{"formula": "MgZr2Ge", "sg": "P4/mmm", "xc": "MS2", "average volume per atom [Å3/atom]": 19}
{"formula": "Mo2PtCo", "sg": "Pmm2", "xc": "PET-OMat-S (machine-learned potential)", "average volume per atom [Å3/atom]": 14}
{"formula": "L12 TaAl3", "xc": "OFR2", "average volume per atom [Å3/atom]": 16, "experimental value": "TaAl3 (I4/mmm): volume 15.75 Å³/atom (293 K, diffraction)"}
{"formula": "Ta3W2Mo", "sg": "Cmm2", "xc": "TM", "average volume per atom [Å3/atom]": 17}
{"formula": "Cs4Au2PBi", "sg": "Amm2", "xc": "PET-MAD-S 1.6 (machine-learned potential)", "average volume per atom [Å3/atom]": 40}
{"formula": "Sc2Se", "sg": "I4/mmm", "xc": "DFT-r2SCAN", "average volume per atom [Å3/atom]": 19}
{"formula": "AgCuZn2", "sg": "I4/mmm", "xc": "r²SCAN+D3(BJ)-ATM", "average volume per atom [Å3/atom]": 14}
{"formula": "Pd6Cu2AuZn3", "sg": "Cmmm", "xc": "MACE-MPA-0 (machine-learned potential)", "average volume per atom [Å3/atom]": 15}
{"formula": "NaCd2InSe2S2", "sg": "Fmm2", "xc": "DFT-PBEsol", "average volume per atom [Å3/atom]": 27}
{"formula": "WVS3Se", "sg": "P3m1", "case": "+0.5% (0001) biaxial strain", "xc": "rVV10", "average volume per atom [Å3/atom]": 19}
{"formula": "Sr4Sb2O", "sg": "I4mm", "xc": "DFT-PBEsol", "average volume per atom [Å3/atom]": 30}
{"formula": "SrGe2Te3", "sg": "P-3m1", "xc": "optB88-vdW", "average volume per atom [Å3/atom]": 32}